First-principles data

DFT-r2SCAN run on MgZn3O4 (space group Cm) finished: lattice thermal conductivity along a at 300 K by the Boltzmann equation in r2SCAN = 26.78 W/(m K), lattice thermal conductivity along b at 300 K by the Boltzmann equation in r2SCAN = 32.00 W/(m K), lattice thermal conductivity along c at 300 K by the Boltzmann equation in r2SCAN = 26.49 W/(m K), free path beyond which half of the heat is carried at 300 K by the Boltzmann equation in r2SCAN = 118.1 nm, mean lattice thermal conductivity with one isotope of each element at 300 K by the Boltzmann equation in r2SCAN = 30.62 W/(m K), share of the heat-carrying phonons' scattering that is by four-phonon collisions at 300 K by the Boltzmann equation in r2SCAN = 8.0 %
DFT-r2SCAN run on Ba2OTe (space group P4/nmm) finished: lattice thermal conductivity along a at 300 K by the Boltzmann equation in r2SCAN = 3.14 W/(m K), lattice thermal conductivity along b at 300 K by the Boltzmann equation in r2SCAN = 3.14 W/(m K), lattice thermal conductivity along c at 300 K by the Boltzmann equation in r2SCAN = 1.39 W/(m K), free path beyond which half of the heat is carried at 300 K by the Boltzmann equation in r2SCAN = 15.1 nm, mean lattice thermal conductivity with one isotope of each element at 300 K by the Boltzmann equation in r2SCAN = 2.58 W/(m K), share of the heat-carrying phonons' scattering that is by four-phonon collisions at 300 K by the Boltzmann equation in r2SCAN = 16.9 %
r²SCAN+rVV10 run on Cd5Te4S (space group Imm2, #44) finished: lattice thermal conductivity along a at 300 K by the Boltzmann equation in r2SCAN = 3.23 W/(m K), lattice thermal conductivity along b at 300 K by the Boltzmann equation in r2SCAN = 2.57 W/(m K), lattice thermal conductivity along c at 300 K by the Boltzmann equation in r2SCAN = 3.02 W/(m K), free path beyond which half of the heat is carried at 300 K by the Boltzmann equation in r2SCAN = 149.6 nm, mean lattice thermal conductivity with one isotope of each element at 300 K by the Boltzmann equation in r2SCAN = 2.96 W/(m K), share of the heat-carrying phonons' scattering that is by four-phonon collisions at 300 K by the Boltzmann equation in r2SCAN = 28.1 %
DFT-r2SCAN run on Cs2Mg3SnP4 (space group Cm, #8) finished: lattice thermal conductivity along a at 300 K by the Boltzmann equation in r2SCAN = 1.54 W/(m K), lattice thermal conductivity along b at 300 K by the Boltzmann equation in r2SCAN = 3.46 W/(m K), lattice thermal conductivity along c at 300 K by the Boltzmann equation in r2SCAN = 2.06 W/(m K), free path beyond which half of the heat is carried at 300 K by the Boltzmann equation in r2SCAN = 31.1 nm, mean lattice thermal conductivity with one isotope of each element at 300 K by the Boltzmann equation in r2SCAN = 2.36 W/(m K), share of the heat-carrying phonons' scattering that is by four-phonon collisions at 300 K by the Boltzmann equation in r2SCAN = 9.5 %
r²SCAN+rVV10 run on Mg2CdZn2Se5 (space group Imm2) finished: lattice thermal conductivity along a at 300 K by the Boltzmann equation in r2SCAN = 7.97 W/(m K), lattice thermal conductivity along b at 300 K by the Boltzmann equation in r2SCAN = 4.89 W/(m K), lattice thermal conductivity along c at 300 K by the Boltzmann equation in r2SCAN = 6.56 W/(m K), free path beyond which half of the heat is carried at 300 K by the Boltzmann equation in r2SCAN = 101.6 nm, mean lattice thermal conductivity with one isotope of each element at 300 K by the Boltzmann equation in r2SCAN = 6.69 W/(m K), share of the heat-carrying phonons' scattering that is by four-phonon collisions at 300 K by the Boltzmann equation in r2SCAN = 15.5 %
DFT-r2SCAN run on Ca6Al7O16 (space group I-43d, #220) (remark: without scattering by electrons; metallic, and in good metals electrons carry most of the heat; the lattice part leaves out scattering by electrons, so may be too high) finished: lattice thermal conductivity along a at 300 K by the Boltzmann equation in r2SCAN = 4.48 W/(m K), lattice thermal conductivity along b at 300 K by the Boltzmann equation in r2SCAN = 4.48 W/(m K), lattice thermal conductivity along c at 300 K by the Boltzmann equation in r2SCAN = 4.48 W/(m K), mean lattice thermal conductivity with one isotope of each element at 300 K by the Boltzmann equation in r2SCAN = 4.48 W/(m K), lattice thermal conductivity in its best direction at 300 K by the Boltzmann equation in r2SCAN = 4.48 W/(m K)
DFT-r2SCAN run on Sc2TeS2 (space group Immm, #71) finished: lattice thermal conductivity along a at 300 K by the Boltzmann equation in r2SCAN = 6.48 W/(m K), lattice thermal conductivity along b at 300 K by the Boltzmann equation in r2SCAN = 7.56 W/(m K), lattice thermal conductivity along c at 300 K by the Boltzmann equation in r2SCAN = 4.41 W/(m K), free path beyond which half of the heat is carried at 300 K by the Boltzmann equation in r2SCAN = 23.2 nm, mean lattice thermal conductivity with one isotope of each element at 300 K by the Boltzmann equation in r2SCAN = 6.22 W/(m K), share of the heat-carrying phonons' scattering that is by four-phonon collisions at 300 K by the Boltzmann equation in r2SCAN = 15.1 %
DFT-r2SCAN run on Th2N2Se (space group P-3m1, #164) finished: lattice thermal conductivity along a at 300 K by the Boltzmann equation in r2SCAN = 19.06 W/(m K), lattice thermal conductivity along b at 300 K by the Boltzmann equation in r2SCAN = 19.06 W/(m K), lattice thermal conductivity along c at 300 K by the Boltzmann equation in r2SCAN = 7.95 W/(m K), free path beyond which half of the heat is carried at 300 K by the Boltzmann equation in r2SCAN = 59.6 nm, mean lattice thermal conductivity with one isotope of each element at 300 K by the Boltzmann equation in r2SCAN = 15.68 W/(m K), share of the heat-carrying phonons' scattering that is by four-phonon collisions at 300 K by the Boltzmann equation in r2SCAN = 5.9 %
r²SCAN+rVV10 run on AgPt2Se3 (space group P-3m1, #164) finished: lattice thermal conductivity along a at 300 K by the Boltzmann equation in r2SCAN = 3.32 W/(m K), lattice thermal conductivity along b at 300 K by the Boltzmann equation in r2SCAN = 3.32 W/(m K), lattice thermal conductivity along c at 300 K by the Boltzmann equation in r2SCAN = 1.03 W/(m K), free path beyond which half of the heat is carried at 300 K by the Boltzmann equation in r2SCAN = 19.2 nm, mean lattice thermal conductivity with one isotope of each element at 300 K by the Boltzmann equation in r2SCAN = 2.62 W/(m K), share of the heat-carrying phonons' scattering that is by four-phonon collisions at 300 K by the Boltzmann equation in r2SCAN = 14.7 %
r²SCAN+rVV10 run on CrGeSe3 (space group R-3, #148) (remark: without scattering by spins) finished: lattice thermal conductivity along a at 300 K by the Boltzmann equation in r2SCAN = 19.28 W/(m K), lattice thermal conductivity along b at 300 K by the Boltzmann equation in r2SCAN = 19.28 W/(m K), lattice thermal conductivity along c at 300 K by the Boltzmann equation in r2SCAN = 2.04 W/(m K), mean lattice thermal conductivity with one isotope of each element at 300 K by the Boltzmann equation in r2SCAN = 14.01 W/(m K), lattice thermal conductivity in r2SCAN with dispersion forces at 300 K in the best direction = 19.3 W/(m K)
r²SCAN+rVV10 run on Sr2P2Se6 (space group P21/c, #14) finished: lattice thermal conductivity along a at 300 K by the Boltzmann equation in r2SCAN = 1.28 W/(m K), lattice thermal conductivity along b at 300 K by the Boltzmann equation in r2SCAN = 1.23 W/(m K), lattice thermal conductivity along c at 300 K by the Boltzmann equation in r2SCAN = 1.57 W/(m K), free path beyond which half of the heat is carried at 300 K by the Boltzmann equation in r2SCAN = 28.7 nm, mean lattice thermal conductivity with one isotope of each element at 300 K by the Boltzmann equation in r2SCAN = 1.34 W/(m K), share of the heat-carrying phonons' scattering that is by four-phonon collisions at 300 K by the Boltzmann equation in r2SCAN = 6.8 %
DFT-r2SCAN run on Sc3GaO6 (space group Cmc21, #36) finished: lattice thermal conductivity along a at 300 K by the Boltzmann equation in r2SCAN = 4.57 W/(m K), lattice thermal conductivity along b at 300 K by the Boltzmann equation in r2SCAN = 3.27 W/(m K), lattice thermal conductivity along c at 300 K by the Boltzmann equation in r2SCAN = 5.59 W/(m K), free path beyond which half of the heat is carried at 300 K by the Boltzmann equation in r2SCAN = 20.6 nm, mean lattice thermal conductivity with one isotope of each element at 300 K by the Boltzmann equation in r2SCAN = 4.48 W/(m K), share of the heat-carrying phonons' scattering that is by four-phonon collisions at 300 K by the Boltzmann equation in r2SCAN = 6.5 %
r²SCAN+rVV10 run on Ge3AsP2 (space group C2/m, #12) finished: lattice thermal conductivity along a at 300 K by the Boltzmann equation in r2SCAN = 6.97 W/(m K), lattice thermal conductivity along b at 300 K by the Boltzmann equation in r2SCAN = 38.88 W/(m K), lattice thermal conductivity along c at 300 K by the Boltzmann equation in r2SCAN = 9.80 W/(m K), free path beyond which half of the heat is carried at 300 K by the Boltzmann equation in r2SCAN = 113.5 nm, mean lattice thermal conductivity with one isotope of each element at 300 K by the Boltzmann equation in r2SCAN = 21.69 W/(m K), share of the heat-carrying phonons' scattering that is by four-phonon collisions at 300 K by the Boltzmann equation in r2SCAN = 6.0 %
DFT-r2SCAN run on Bi6MoO12 (space group R-3, #148) finished: lattice thermal conductivity along a at 300 K by the Boltzmann equation in r2SCAN = 1.08 W/(m K), lattice thermal conductivity along b at 300 K by the Boltzmann equation in r2SCAN = 1.08 W/(m K), lattice thermal conductivity along c at 300 K by the Boltzmann equation in r2SCAN = 1.55 W/(m K), free path beyond which half of the heat is carried at 300 K by the Boltzmann equation in r2SCAN = 6.7 nm, mean lattice thermal conductivity with one isotope of each element at 300 K by the Boltzmann equation in r2SCAN = 1.24 W/(m K), share of the heat-carrying phonons' scattering that is by four-phonon collisions at 300 K by the Boltzmann equation in r2SCAN = 20.9 %
r²SCAN+rVV10 run on Cd5Ga2Se8 (space group I-4m2, #119) finished: lattice thermal conductivity along a at 300 K by the Boltzmann equation in r2SCAN = 3.09 W/(m K), lattice thermal conductivity along b at 300 K by the Boltzmann equation in r2SCAN = 3.09 W/(m K), lattice thermal conductivity along c at 300 K by the Boltzmann equation in r2SCAN = 3.72 W/(m K), free path beyond which half of the heat is carried at 300 K by the Boltzmann equation in r2SCAN = 76.5 nm, mean lattice thermal conductivity with one isotope of each element at 300 K by the Boltzmann equation in r2SCAN = 3.35 W/(m K), share of the heat-carrying phonons' scattering that is by four-phonon collisions at 300 K by the Boltzmann equation in r2SCAN = 16.0 %
r²SCAN+D4 run on BiTeI (space group P3m1, #156) finished: lattice thermal conductivity along a at 300 K by the Boltzmann equation in r2SCAN = 3.09 W/(m K), lattice thermal conductivity along b at 300 K by the Boltzmann equation in r2SCAN = 3.09 W/(m K), lattice thermal conductivity along c at 300 K by the Boltzmann equation in r2SCAN = 0.64 W/(m K), share of the heat-carrying phonons' scattering that is by four-phonon collisions at 300 K by the Boltzmann equation in r2SCAN = 10.5 %, free path beyond which half of the heat is carried at 300 K by the Boltzmann equation in r2SCAN = 22.0 nm, mean lattice thermal conductivity with one isotope of each element at 300 K by the Boltzmann equation in r2SCAN = 2.28 W/(m K) [measured: thermal conductivity = 0.86 W/(m K) (in the basal plane, 295 K, less the electrons' part), thermal conductivity = 1 W/(m K) (polycrystal, 300 K, less the electrons' part, laser flash with Dulong-Petit heat capacity)]
DFT-r2SCAN run on Nd3NSe3 (space group Pnma) finished: lattice thermal conductivity along a at 300 K by the Boltzmann equation in r2SCAN = 1.39 W/(m K), lattice thermal conductivity along b at 300 K by the Boltzmann equation in r2SCAN = 3.02 W/(m K), lattice thermal conductivity along c at 300 K by the Boltzmann equation in r2SCAN = 0.95 W/(m K), free path beyond which half of the heat is carried at 300 K by the Boltzmann equation in r2SCAN = 12.6 nm, mean lattice thermal conductivity with one isotope of each element at 300 K by the Boltzmann equation in r2SCAN = 1.82 W/(m K), share of the heat-carrying phonons' scattering that is by four-phonon collisions at 300 K by the Boltzmann equation in r2SCAN = 6.0 %
r²SCAN+rVV10 run on Ge2Se3 (space group R-3m, #166) (remark: without scattering by electrons; metallic, and in good metals electrons carry most of the heat; the lattice part leaves out scattering by electrons, so may be too high) finished: lattice thermal conductivity along a at 300 K by the Boltzmann equation in r2SCAN = 3.96 W/(m K), lattice thermal conductivity along b at 300 K by the Boltzmann equation in r2SCAN = 3.96 W/(m K), lattice thermal conductivity along c at 300 K by the Boltzmann equation in r2SCAN = 0.81 W/(m K), mean lattice thermal conductivity with one isotope of each element at 300 K by the Boltzmann equation in r2SCAN = 2.96 W/(m K), lattice thermal conductivity in r2SCAN with dispersion forces at 300 K in the best direction = 4.0 W/(m K)
r²SCAN+rVV10 run on sillimanite (Al2SiO5) (space group Pnma) finished: lattice thermal conductivity along a at 300 K by the Boltzmann equation in r2SCAN = 12.54 W/(m K), lattice thermal conductivity along b at 300 K by the Boltzmann equation in r2SCAN = 14.42 W/(m K), lattice thermal conductivity along c at 300 K by the Boltzmann equation in r2SCAN = 27.98 W/(m K), free path beyond which half of the heat is carried at 300 K by the Boltzmann equation in r2SCAN = 52.1 nm, mean lattice thermal conductivity with one isotope of each element at 300 K by the Boltzmann equation in r2SCAN = 18.47 W/(m K), share of the heat-carrying phonons' scattering that is by four-phonon collisions at 300 K by the Boltzmann equation in r2SCAN = 9.6 % [measured: thermal conductivity = 9.11 W/(m K) (sillimanite, 298 K), thermal conductivity = 9.1 W/(m K) (sillimanite, dense, approximate)]
r²SCAN+rVV10 run on In6Se7 (space group P21/m) (remark: without scattering by electrons) finished: lattice thermal conductivity along a at 300 K by the Boltzmann equation in r2SCAN = 0.48 W/(m K), lattice thermal conductivity along b at 300 K by the Boltzmann equation in r2SCAN = 0.83 W/(m K), lattice thermal conductivity along c at 300 K by the Boltzmann equation in r2SCAN = 0.39 W/(m K), mean lattice thermal conductivity with one isotope of each element at 300 K by the Boltzmann equation in r2SCAN = 0.57 W/(m K), lattice thermal conductivity in its best direction at 300 K by the Boltzmann equation in r2SCAN = 0.83 W/(m K)
DFT-r2SCAN run on CuMg2GaS4 (space group I-42m) finished: lattice thermal conductivity along a at 300 K by the Boltzmann equation in r2SCAN = 6.79 W/(m K), lattice thermal conductivity along b at 300 K by the Boltzmann equation in r2SCAN = 6.79 W/(m K), lattice thermal conductivity along c at 300 K by the Boltzmann equation in r2SCAN = 5.86 W/(m K), free path beyond which half of the heat is carried at 300 K by the Boltzmann equation in r2SCAN = 105.3 nm, mean lattice thermal conductivity with one isotope of each element at 300 K by the Boltzmann equation in r2SCAN = 6.55 W/(m K), share of the heat-carrying phonons' scattering that is by four-phonon collisions in r2SCAN at 300 K = 13.5 %
r²SCAN+rVV10 run on chalcopyrite MgSiAs2 (space group I-42d, #122) finished: lattice thermal conductivity along a at 300 K by the Boltzmann equation in r2SCAN = 19.75 W/(m K), lattice thermal conductivity along b at 300 K by the Boltzmann equation in r2SCAN = 19.75 W/(m K), lattice thermal conductivity along c at 300 K by the Boltzmann equation in r2SCAN = 19.78 W/(m K), free path beyond which half of the heat is carried at 300 K by the Boltzmann equation in r2SCAN = 217.0 nm, mean lattice thermal conductivity with one isotope of each element at 300 K by the Boltzmann equation in r2SCAN = 19.98 W/(m K), share of the heat-carrying phonons' scattering that is by four-phonon collisions at 300 K by the Boltzmann equation in r2SCAN = 10.4 %
r²SCAN+rVV10 run on CsNa2AsO4 (space group I-42m, #121) finished: lattice thermal conductivity along a at 300 K by the Boltzmann equation in r2SCAN = 1.83 W/(m K), lattice thermal conductivity along b at 300 K by the Boltzmann equation in r2SCAN = 1.83 W/(m K), lattice thermal conductivity along c at 300 K by the Boltzmann equation in r2SCAN = 1.49 W/(m K), free path beyond which half of the heat is carried at 300 K by the Boltzmann equation in r2SCAN = 8.0 nm, mean lattice thermal conductivity with one isotope of each element at 300 K by the Boltzmann equation in r2SCAN = 1.71 W/(m K), share of the heat-carrying phonons' scattering that is by four-phonon collisions at 300 K by the Boltzmann equation in r2SCAN = 15.0 %
r²SCAN+rVV10 run on RhTe6I3 (space group R-3c, #167) finished: lattice thermal conductivity along a at 300 K by the Boltzmann equation in r2SCAN = 0.46 W/(m K), lattice thermal conductivity along b at 300 K by the Boltzmann equation in r2SCAN = 0.46 W/(m K), lattice thermal conductivity along c at 300 K by the Boltzmann equation in r2SCAN = 1.79 W/(m K), free path beyond which half of the heat is carried at 300 K by the Boltzmann equation in r2SCAN = 12.0 nm, mean lattice thermal conductivity with one isotope of each element at 300 K by the Boltzmann equation in r2SCAN = 0.91 W/(m K), share of the heat-carrying phonons' scattering that is by four-phonon collisions at 300 K by the Boltzmann equation in r2SCAN = 17.0 %